{"compound": "Ir₂PtPd", "space_group": "P4/mmm", "method": "SevenNet-l3i5 (machine-learned potential)", "volume per atom [Å^3/atom]": 15.0}
{"compound": "Nb2Re2S7Te", "space_group": "Pm", "system": "+1.5% uniaxial strain along [010]", "method": "MACE-MPA-0+D3(BJ) (machine-learned potential)", "volume per atom [Å^3/atom]": 19.0}
{"compound": "In₄BNP₄", "space_group": "R3m", "system": "-3.6% uniaxial strain along [0001]", "method": "r2SCAN", "volume per atom [Å^3/atom]": 20.4}
{"compound": "NbIr₂Co", "space_group": "Amm2", "method": "PET-OMat-S (machine-learned potential)", "volume per atom [Å^3/atom]": 14.3}
{"compound": "Mn₃Pt₄In", "space_group": "I4/mmm", "method": "MACE-MPA-0 (machine-learned potential)", "remark": "not the ground state", "volume per atom [Å^3/atom]": 15.7}
{"compound": "L12 PtCo₃", "system": "-2.4% biaxial strain in the (110) plane", "method": "PET-OMat-S (machine-learned potential)", "volume per atom [Å^3/atom]": 11.2}
{"compound": "BaIn₄As₂", "space_group": "C2/m", "method": "PBEsol", "volume per atom [Å^3/atom]": 27.4}
{"compound": "Co7Sn", "space_group": "Fm-3m", "system": "+0.8% uniaxial strain along [110]", "method": "LAK", "remark": "doubtful", "volume per atom [Å^3/atom]": 12.9}
{"compound": "ZrNbPd₁₂Sb₂", "space_group": "I4/mmm", "system": "+1.6% uniaxial strain along [100]", "method": "PET-OMat-S (machine-learned potential)", "volume per atom [Å^3/atom]": 16.4}
{"compound": "BaIn₂O₄", "space_group": "P2₁/m", "observed": "BaIn2O4 (P21/c): volume 14.68 Å³/atom (diffraction)", "method": "r2SCAN", "volume per atom [Å^3/atom]": 15.8}
{"compound": "CoPtFe₆", "space_group": "P6̄m2", "method": "r2SCAN", "remark": "not the ground state", "volume per atom [Å^3/atom]": 12.6}
{"compound": "FeIr4In3", "space_group": "P4/mmm", "method": "r²SCAN+rVV10", "volume per atom [Å^3/atom]": 15.8}
{"compound": "MgHf₂B₆", "space_group": "P6/mmm", "method": "LDA", "volume per atom [Å^3/atom]": 9.4}
{"compound": "Li2Ta2SeTe3", "space_group": "P3m1", "system": "at 4 GPa", "method": "r2SCAN", "volume per atom [Å^3/atom]": 20.3}
{"compound": "C₂₀H₁₈", "space_group": "C2", "observed": "volume 9.16 Å³/atom (130 K, diffraction)", "method": "rVV10", "volume per atom [Å^3/atom]": 8.7}
{"compound": "C2H5F6N2Bi", "space_group": "P21/c", "method": "r²SCAN+D4", "volume per atom [Å^3/atom]": 11.2}